At the DFT (LDA) level, anatase-type SnO2 shows a low-frequency dielectric constant of 9.2. Measurements on SnO2 (P42/mnm) find a static permittivity of 9 (ceramic).
According to RPBE, SrTiO3 in No. 74 (-1.5% uniaxial strain along [100]) has a cell volume per atom of 12.4 Å³ per atom. In experiments on unstrained SrTiO3 (Pm-3m), the volume is 11.91 Å³/atom (diffraction).
According to DFT (LDA), Li3Sb in P4/mmm has a near-Fermi-level density of states (DOS, window half-width ≈ 0.2 eV) of 0.448 states/eV per atom and an average Fermi velocity of 5.620 10⁵ m/s.
At the PET-OMat-S (machine-learned potential) level, MnPt4 in No. 139 shows a lowest ω_opt(Γ) (< 0 if imaginary) of 57.09 cm-1.
At the LAK level, CsCl-type AlIr shows an average Fermi velocity of 4.788 10⁵ m/s.
At the DFT-PBEsol level, L12 Au3Ag in No. 221 shows a longitudinal sound speed in the polycrystalline material of 3.419 km/s, a vt (polycrystal) of 1.328 km/s and a θD^el of 174.8 K.
According to PET-OMat-S (machine-learned potential), CoNiSi2 in No. 31 has a ΔHf of -0.51 eV/atom.
At the MACE-MPA-0 (machine-learned potential) level, ordered Sc0.5In0.5N in No. 123 (+2.25% shear strain between [100] and [001]) (remark: without LO-TO splitting) shows a highest-frequency Γ mode without LO–TO splitting of 466 cm-1.
At the SCAN level, GaBNP in No. 156 (at 4 GPa) shows a near-Fermi-level density of states (DOS, window half-width ≈ 0.2 eV) of 0.151 states/eV per atom and an average Fermi velocity of 12.21 10⁵ m/s.
According to DFT (LDA), Ni4AgCuSn2 in No. 166 (+1.5% uniaxial strain along [0001]) has a near-Fermi-level density of states (DOS, window half-width ≈ 0.2 eV) of 0.519 states/eV per atom.
According to DFT-r2SCAN, ordered NiP0.5As0.5 in No. 12 (+1.6% biaxial strain in the (100) plane) has a near-Fermi-level density of states (DOS, window half-width ≈ 0.2 eV) of 0.424 states/eV per atom.
At the HSE06@PBE level, ordered Ga0.625Al0.375N in No. 8 (-2.4% biaxial strain in the (001) plane) shows a calculated band gap Eg of 3.97 eV.
At the vdW-DF level, ZrSnS4 in No. 10 shows a ΔHf of -1.11 eV/atom.
According to rev-vdW-DF2, half-Heusler ScPdSb has a Poisson's ratio νH in the Hill approximation of 0.306, a longitudinal sound speed in the polycrystalline material of 4.845 km/s, a vt (polycrystal) of 2.562 km/s and a θD^el of 308.0 K.
According to mBJ, SnC2O6 in No. 5 has an electron effective mass of 0.86 m₀.
According to DFT-PBEsol, ordered CdSe0.5Te0.5 in No. 31 has a cell volume per atom of 31.1 Å³ per atom.